Measurements on BaZrO3 (cubic perovskite, Pm-3m) find a smallest direct gap of 5.3 eV (Gamma-Gamma). With HISS, we obtain for rhombohedral BaZrO3 (R-3c) a calculated minimum direct band gap of 5.550 eV. Calculations on a neutral Nb vacancy (site 4 of 5) in Nb10Mo (C2/m) (33-atom cell) with DFT-r2SCAN yield an average outward displacement of the defect's nearest neighbors of -0.034 Å and a maximum host-atom displacement Δr_max of 0.228 Å. Calculations on substitutional Sb on the Se site (site 8 of 9) in trigonal VPt4SSe9 (P3m1) (1-in-27 replacement) with r2SCAN+D3(BJ) yield a lattice parameter a of 3.707 Å, a unit cell dimension c of 25.99 Å, a mean distance between the dopant and its 3 nearest neighbours of 2.604 Å and an atomic volume change ΔΩ/Ω_0 of -0.292 %. When La2ZnTiO6 (P21/c) is measured, the band gap is 3.9 eV (powder, diffuse reflectance). Calculations on La2ZnTiO6 (P21/c) with BEEF-vdW yield a calculated minimum direct band gap of 3.093 eV. Calculations on monoclinic Hf5TiN5 (C2/m) with r2SCAN+SOC yield a DOS near E_F (about ±0.4 eV) of 0.382 states/eV per atom. Calculations on a (010)-oriented surface of orthorhombic Mg4La2PtAg (Amm2) (6.6-Å-thick slab) with DFT-PBEsol yield a surface energy of 1.01 J/m². With SevenNet-0 (machine-learned potential), we obtain for monoclinic Zr5NbC5 (C2/m) an E_f of -0.74 eV atom⁻¹. Calculations on substitutional Cd on the Ga site in tetragonal ordered YZn2Ga0.5Al1.5 (P-4m2) (1-in-4 replacement) with DFT-r2SCAN yield a lattice parameter a of 4.134 Å, a unit cell dimension c of 10.74 Å, a mean distance between the dopant and its 4 nearest neighbours of 2.623 Å and an atomic volume change ΔΩ/Ω_0 of 0.991 %. With HSE03, we obtain for monoclinic FeF2 (C2/m) (remark: not the ground state; doubtful) a calculated band gap E_g of 2.43 eV. Calculations on rhombohedral ScIn2GaO6 (R3) with DFT-PBEsol yield a lattice parameter a of 5.347 Å, a unit cell dimension c of 14.17 Å, a volumetric mass density of 6.250 g/cc, a ⟨d_NN⟩ of 2.043 Å and an avg. distance from In to its 6 NNs of 2.190 Å. Calculations on a slab model of the (010) surface of CaIr2B2 (ca. 9 Å thick, outermost calcium exchanged for gadolinium) with DFT-HSE06 yield a DOS near E_F (about ±0.2 eV) of 0.240 states/eV per atom, a spin polarization near the Fermi level of 3.31 % and a highest spin moment of any atom of 7.076 μ_B. With DFT-HSE06, we obtain for a (001)-oriented surface of orthorhombic Fe5Ni6Ge (Immm) (15.7-Å-thick slab) (remark: doubtful: it includes the strain energy of another functional's geometry) a surface energy of 2.25 J/m². With B1WC, we obtain for tetragonal zircon BiVO4 a calculated largest E_g near the Fermi energy of 3.724 eV and a calculated E_LUMO − E_HOMO of 3.724 eV. With DFT-PBEsol, we obtain for the (010) surface of Ga2AlAsTe3 (Cm) (10.2 Å film) a surface energy of 0.44 J/m². With DFT-r2SCAN, we obtain for a (001) film of Cr2Rh5 (about 10 Å thick ({11-23} on the underlying hexagonal axes)) (remark: doubtful) a calculated band gap E_g of 0.00 eV. With DFT-HSE06, we obtain for a slab model of the (100) surface of ScNiC2 (ca. 8 Å thick, outermost nickel exchanged for cobalt) a DOS near E_F (about ±0.2 eV) of 0.254 states/eV per atom. When LuFeO3 (P63cm) is measured, the ordered moment is 2.84 μB (for Fe, 6 K, neutron diffraction). With optPBE-vdW, we obtain for orthorhombic LuFeO3 (Pnma) a DOS near E_F (about ±0.4 eV) of 0.661 states/eV per atom, a spin polarization near the Fermi level of -48.48 % and a highest spin moment of any atom of 2.945 μ_B. With DFT-HSE06, we obtain for Ga substituting for Al (next to 6 Al and 6 Ta) in TiTa5Al2C4 (P3m1) (1 in 8) a DOS near E_F (about ±0.4 eV) of 0.214 states/eV per atom. Calculations on a neutral Ti interstitial in Mg7TiH16 (Fm-3m) (24-atom cell) with LAK (remark: doubtful) yield a spin polarization near the Fermi level of -32.27 %. Calculations on monoclinic Sr2Pd3Au3Ga2 (C2/m) with SCAN (remark: doubtful: it includes the strain energy of another functional's geometry) yield an alloy formation enthalpy from the P4/nmm parent compounds SrAu3Ga and SrPd3Ga of -31.01 meV atom⁻¹. With DFT-HSE06, we obtain for substitutional P on the Se site in tetragonal MgAl2Se4 (P-42m) (1-in-16 replacement) a lattice parameter a of 5.447 Å, a unit cell dimension c of 5.991 Å, a mean distance between the dopant and its 3 nearest neighbours of 2.410 Å and an atomic volume change ΔΩ/Ω_0 of 0.099 %. With DFT-PBEsol, we obtain for a neutral Al-site vacancy in triclinic TiAlV2C4 (P-1) (32-atom host supercell, chemical potentials taken from the elemental phases) a formation enthalpy of 4.38 eV. With DFT-r2SCAN, we obtain for a (10-10)-oriented surface of rhombohedral Mg4IrRh3 (R-3m) (3.8-Å-thick slab) a surface energy of 1.66 J/m². Calculations on Se substituting for S (site 1 of 3) in a sheet of In2Ga2S3Te3 (1 in 6) with DFT-PBEsol (remark: doubtful) yield a WF of 4.90 eV.